wurtzite ZnS (started as wurtzite) was studied in DFT-PBEsol, where its computed smallest direct gap equals 2.143 eV. Experimentally, ZnS (P63mc) has a band gap of 3.91 eV (2H, 2 K, gap at Gamma).
Within HSE06@PBE, AlGaIn2S6 (space group P-6m2, no. 187) (at 2 GPa) is found to have a computed smallest direct gap of 1.479 eV.
ZnCaGe2O6 (space group P4/mmm, no. 123) was studied in DFT-PBEsol, where its density equals 5.640 g/cm³, its mean distance to the nearest neighbour equals 1.999 Å, its lattice constant a equals 3.716 Å, its lattice constant c equals 7.395 Å and its mean distance from the Ge site to its 6 nearest neighbours equals 1.855 Å.
Within DFT-PBEsol, YLa3O6 (space group P3m1, no. 156) (remark: doubtful: it includes the strain energy of another functional's geometry) is found to have a formation energy of -3.47 eV/atom.
Within optB88-vdW, Ge4S3Se5 (space group C2) (-1% biaxial strain in the (001) plane) is found to have a volume of 26.0 Å³/atom.
MnAs (space group Fm-3m) was studied in DFT (r2SCAN), where its volume equals 17.8 Å³/atom. In the lab, MnAs (Pnma) shows a volume of 16.73 Å³/atom (diffraction).
Cu3Co5 (space group P-6m2, no. 187) (+1.2% biaxial strain in the (0001) plane) was studied in AM05, where its net magnetic moment equals 1.03 μB/atom.
Within DFT-PBEsol, GeSi3 (space group Cmcm, no. 63) (+3% uniaxial strain along [001]) is found to have a volume of 21.1 Å³/atom.